| compound | space group | theory | cell volume per atom [A^3/atom] | experimental value |
|---|---|---|---|---|
| potassium cerium scandium sulfide K₂CeScS₄ | P2/m | r2SCAN+rVV10 | 25.4 | - |
| La2MgRu | Cmcm | r2SCAN+rVV10 | 29.1 | - |
| CoPtZn₂ intermetallic | Fm3̄m | r2SCAN | 13.3 | - |
| cesium cadmium gallium fluoride CsCdGaF₆ | Imma | r2SCAN | 16.8 | - |
| C8H6AgN3 | P21/c | r2SCAN+rVV10 | 10.0 | - |
| Y6SnGe2Te3 | C2/m | r2SCAN+rVV10 | 28.2 | - |
| Zr₆ON | P3̄1c | r2SCAN | 18.1 | - |
| lithium barium selenide Li₂BaSe₂ | I4/mmm | r2SCAN | 23.1 | - |
| TiMo₃ intermetallic | Immm | r2SCAN | 15.6 | - |
| SrNi₂Cu intermetallic | R3̄m | r2SCAN | 18.6 | - |
| CsGeVI₆ | C2 | r2SCAN+U+rVV10 | 45.0 | - |
| MnPt₃ intermetallic | I4/mmm | r2SCAN | 15.0 | MnPt3 (Pm-3m): volume = 14.83 Å³/atom (diffraction) |
| YCoGa₄ intermetallic | Pmma | r2SCAN | 16.6 | - |
| cadmium zinc oxide CdZnO₂ | Cm | r2SCAN | 13.0 | - |
| V₄Mo₃Ru intermetallic | Pmmm | r2SCAN | 14.0 | - |
| NdSm4N5 | I4 | r2SCAN | 16.3 | - |